We ran r²SCAN on AlBaP$_2$O$_8$ [P$\bar{3}$m1] and found that its lattice parameter along the a axis is 5.069 Å, its lattice parameter c is 7.290 Å, its calculated density is 3.627 g/cc and its average nearest-neighbor distance is 1.671 Å.

We ran r²SCAN on InLi$_2$RbBr$_5$Cl [P1] (at 4 GPa) and found that its lattice parameter along the a axis is 6.418 Å, its lattice parameter b is 6.517 Å, its lattice parameter c is 8.046 Å, its calculated density is 4.043 g/cc, its average nearest-neighbor distance is 2.586 Å and its shortest Rb–neighbor distance in the first coordination shell is 2.974 Å.

When ZrTe$_2$S$_6$ [C2/m] (-1% biaxial strain in the (001) plane) is calculated with r2SCAN+D3(BJ), the lattice parameter along the a axis is 11.94 Å, the lattice parameter b is 3.710 Å, the lattice parameter c is 10.65 Å, the calculated density is 4.143 g/cc, the average nearest-neighbor distance is 2.600 Å and the shortest Zr–neighbor distance in the first coordination shell is 2.573 Å.

We ran HSE on MoCa$_2$O$_5$ [C2] (at 6 GPa) and found that its lattice parameter along the a axis is 10.20 Å, its lattice parameter b is 4.221 Å, its lattice parameter c is 6.346 Å, its calculated density is 3.769 g/cc and its average nearest-neighbor distance is 1.924 Å.

We ran r²SCAN on Ni2In3 [P-3m1] and found that its lattice parameter along the a axis is 4.374 Å, its lattice parameter c is 5.310 Å, its calculated density is 8.718 g/cc, its average nearest-neighbor distance is 2.628 Å, its shortest In–neighbor distance in the first coordination shell is 2.626 Å and its first-shell In bond distance (max.) is 3.146 Å. In experiments on it, a = 4.387, c = 5.295 Å (δ', D5_13).

We ran r²SCAN on barium metatantalate [P$\bar{3}$1m] (+1.6% biaxial strain in the (0001) plane) and found that its lattice parameter along the a axis is 5.447 Å, its lattice parameter c is 5.578 Å, its calculated density is 6.896 g/cc, its average nearest-neighbor distance is 2.085 Å, its shortest Ta–neighbor distance in the first coordination shell is 2.003 Å and its first-shell Ta bond distance (max.) is 2.003 Å. When unstrained BaTa2O6 (hexagonal, P6/mmm) is measured, the density is 7.65 g/cm³ (experimental density).

We ran r²SCAN on IrLa$_2$Ca [R3m] (at 4 GPa) and found that its lattice parameter along the a axis is 4.101 Å, its lattice parameter c is 27.08 Å, its calculated density is 6.441 g/cc, its average nearest-neighbor distance is 3.052 Å, its shortest Ir–neighbor distance in the first coordination shell is 2.810 Å and its first-shell Ir bond distance (max.) is 2.827 Å.

We ran r²SCAN on rubidium tellurate [I4/mmm] and found that its lattice parameter along the a axis is 4.003 Å, its lattice parameter c is 14.07 Å, its calculated density is 5.339 g/cc and its average nearest-neighbor distance is 2.183 Å.

When Al4NP3 [Amm2] (+1.5% biaxial strain in the (001) plane) is calculated with GGA-PBEsol, the lattice parameter along the a axis is 3.715 Å, the lattice parameter b is 7.495 Å, the lattice parameter c is 10.17 Å, the calculated density is 2.520 g/cc, the average nearest-neighbor distance is 2.151 Å and the shortest N–neighbor distance in the first coordination shell is 1.973 Å.

We ran r²SCAN on ordered AlAs$_{0.5}$Sb$_{0.5}$ [I$\bar{4}$2d] (+1.2% biaxial strain in the (001) plane) and found that its lattice parameter along the a axis is 6.004 Å, its lattice parameter c is 11.68 Å, its calculated density is 3.953 g/cc, its average nearest-neighbor distance is 2.534 Å, its shortest Sb–neighbor distance in the first coordination shell is 2.672 Å and its first-shell Sb bond distance (max.) is 2.672 Å.

We ran HSE on MgZn3STe3 [Pm] and found that its lattice parameter along the a axis is 7.371 Å, its lattice parameter b is 4.260 Å, its lattice parameter c is 7.437 Å, its calculated density is 4.781 g/cc, its average nearest-neighbor distance is 2.530 Å and its conventional unit cell angle β is 109.1 °.

When VTiC [I$\bar{4}$2d] is calculated with r²SCAN, the lattice parameter along the a axis is 6.899 Å, the lattice parameter c is 6.049 Å, the calculated density is 5.114 g/cc and the average nearest-neighbor distance is 2.037 Å.

We ran r²SCAN on ordered In$_{0.5}$Ga$_{0.5}$P [P3m1] (at 1 GPa) and found that its lattice parameter along the a axis is 3.982 Å, its lattice parameter c is 6.596 Å, its calculated density is 4.519 g/cc, its average nearest-neighbor distance is 2.403 Å, its shortest Ga–neighbor distance in the first coordination shell is 2.352 Å and its first-shell Ga bond distance (max.) is 2.415 Å.

When ZnCd$_2$Se$_2$Te [I$\bar{4}$m2] is calculated with HSE, the lattice parameter along the a axis is 4.329 Å, the lattice parameter c is 18.48 Å, the calculated density is 5.522 g/cc, the average nearest-neighbor distance is 2.615 Å and the mean interatomic distance between selenium and its 4 nearest neighbouring atoms is 2.593 Å.

When LuO$_2$ [C2/m] is calculated with r²SCAN, the lattice parameter along the a axis is 6.762 Å, the lattice parameter b is 3.577 Å, the lattice parameter c is 6.035 Å, the calculated density is 9.466 g/cc, the average nearest-neighbor distance is 1.958 Å and the conventional unit cell angle β is 95.77 °.

We ran r²SCAN on CsK2Br3 [Immm] (at 2 GPa) and found that its lattice parameter along the a axis is 4.609 Å, its lattice parameter b is 6.688 Å, its lattice parameter c is 14.17 Å, its calculated density is 3.429 g/cc, its average nearest-neighbor distance is 3.211 Å and its shortest Br–neighbor distance in the first coordination shell is 3.165 Å.

We ran r²SCAN on indium monotelluride [Fm$\bar{3}$m] (-2% uniaxial strain along [111]) and found that its lattice parameter along the a axis is 6.217 Å, its calculated density is 6.703 g/cc, its average nearest-neighbor distance is 3.109 Å, its shortest In–neighbor distance in the first coordination shell is 3.109 Å, its first-shell In bond distance (max.) is 3.109 Å and its average transverse strain is 0.714 %. Experiment gives unstrained InTe (Fm-3m) a = 6.177 Å (298 K). Experiment gives unstrained InTe (I4/mcm) a density of 6.29 g/cm³ (298 K).

We ran GGA-PBEsol on Sn$_2$Ca [P$\bar{3}$m1] and found that its lattice parameter along the a axis is 4.474 Å, its lattice parameter c is 5.079 Å, its calculated density is 5.233 g/cc, its average nearest-neighbor distance is 2.993 Å and its mean interatomic distance between calcium and its 6 nearest neighbouring atoms is 3.203 Å.

We ran r²SCAN on RhIrW$_2$ [Pmm2] and found that its lattice parameter along the a axis is 2.757 Å, its lattice parameter b is 4.444 Å, its lattice parameter c is 4.817 Å, its calculated density is 18.65 g/cc and its average nearest-neighbor distance is 2.714 Å.

When TaZr$_3$C$_2$N$_2$ [R$\bar{3}$m] is calculated with r²SCAN, the lattice parameter along the a axis is 3.241 Å, the lattice parameter c is 31.75 Å, the calculated density is 8.736 g/cc, the average nearest-neighbor distance is 2.276 Å, the shortest C–neighbor distance in the first coordination shell is 2.254 Å and the first-shell C bond distance (max.) is 2.298 Å.

We ran HSE on CdFeCs$_2$C$_6$N$_6$ [Fm$\bar{3}$m] and found that its lattice parameter along the a axis is 10.78 Å, its calculated density is 3.130 g/cc, its average nearest-neighbor distance is 1.618 Å, its shortest N–neighbor distance in the first coordination shell is 1.167 Å and its first-shell N bond distance (max.) is 1.167 Å.

When CuNiSr$_2$P$_2$ [Amm2] is calculated with r²SCAN, the lattice parameter along the a axis is 8.816 Å, the lattice parameter b is 3.992 Å, the lattice parameter c is 6.904 Å, the calculated density is 4.912 g/cc, the average nearest-neighbor distance is 2.587 Å and the mean interatomic distance between nickel and its 3 nearest neighbouring atoms is 2.303 Å.

We ran r²SCAN on Al$_2$Ga$_2$P$_3$As [P3m1] and found that its lattice parameter along the a axis is 3.891 Å, its lattice parameter c is 12.82 Å, its calculated density is 3.570 g/cc and its average nearest-neighbor distance is 2.380 Å.

When η-manganese(II) nitride (-1.5% biaxial strain in the (001) plane) is calculated with r²SCAN, the lattice parameter along the a axis is 2.917 Å, the calculated density is 6.206 g/cc, the average nearest-neighbor distance is 1.990 Å, the shortest Mn–neighbor distance in the first coordination shell is 1.941 Å and the first-shell Mn bond distance (max.) is 2.109 Å. When unstrained Mn3N2 (tetragonal, I4/mmm) is measured, a = 2.974, c = 12.126 Å.

When ZnAl4As4S [R3m] (+2.4% biaxial strain in the (0001) plane) is calculated with r²SCAN, the lattice parameter along the a axis is 4.083 Å, the lattice parameter c is 48.01 Å, the calculated density is 3.631 g/cc, the average nearest-neighbor distance is 2.421 Å, the shortest Al–neighbor distance in the first coordination shell is 2.283 Å and the first-shell Al bond distance (max.) is 2.483 Å.

When Mn$_4$TiSc [F$\bar{4}$3m] is calculated with GGA-PBEsol, the lattice parameter along the a axis is 6.747 Å, the calculated density is 6.761 g/cc, the average nearest-neighbor distance is 2.518 Å, the shortest Ti–neighbor distance in the first coordination shell is 2.796 Å and the first-shell Ti bond distance (max.) is 2.921 Å.

We ran r²SCAN on Cu3Ti-type SnCu$_3$ (-1.2% biaxial strain in the (010) plane) and found that its lattice parameter along the a axis is 4.229 Å, its lattice parameter b is 5.560 Å, its lattice parameter c is 4.731 Å, its calculated density is 9.235 g/cc, its average nearest-neighbor distance is 2.604 Å and its shortest Sn–neighbor distance in the first coordination shell is 2.687 Å. Measurements on SnCu3 (Pmmn) find a = 4.32, b = 5.49, c = 4.74 Å (diffraction, on the paper's own axes). Measurements on unstrained SnCu3 (orthorhombic Cu3Ti type, Pmmn) find a density of 8.9 g/cm³.

When SeOF2 [P21/m] (at 1 GPa) is calculated with HSE06+D3, the lattice parameter along the a axis is 4.053 Å, the lattice parameter b is 7.280 Å, the lattice parameter c is 4.482 Å, the calculated density is 3.539 g/cc, the average nearest-neighbor distance is 1.668 Å and the shortest F–neighbor distance in the first coordination shell is 1.756 Å.

When ZnRhV [P4/nmm] (-3% biaxial strain in the (001) plane) is calculated with r²SCAN, the lattice parameter along the a axis is 2.884 Å, the lattice parameter c is 9.483 Å, the calculated density is 9.231 g/cc, the average nearest-neighbor distance is 2.560 Å, the shortest Zn–neighbor distance in the first coordination shell is 2.621 Å and the first-shell Zn bond distance (max.) is 3.295 Å.

When AsCu$_3$ [Pm$\bar{3}$m] (at 3 GPa) is calculated with r²SCAN, the lattice parameter along the a axis is 3.681 Å, the calculated density is 8.842 g/cc, the average nearest-neighbor distance is 2.603 Å and the ⟨d⟩ from the As site to its 12 NNs is 2.603 Å. Measurements on AsCu3 (hexagonal) at ambient pressure find a density of 7.85 g/cm³.

We ran HSE on ordered CdSe$_{0.6}$Te$_{0.4}$ [Imm2] (-0.8% biaxial strain in the (010) plane) and found that its lattice parameter along the a axis is 4.429 Å, its lattice parameter b is 22.48 Å, its lattice parameter c is 6.252 Å, its calculated density is 5.623 g/cc, its average nearest-neighbor distance is 2.690 Å and its shortest Cd–neighbor distance in the first coordination shell is 2.658 Å.

We ran HSE on ordered Cd$_{0.5}$Zn$_{0.5}$Se [Cm] and found that its lattice parameter along the a axis is 13.86 Å, its lattice parameter b is 4.169 Å, its lattice parameter c is 7.283 Å, its calculated density is 5.379 g/cc, its average nearest-neighbor distance is 2.517 Å and its conventional unit cell angle β is 99.74 °.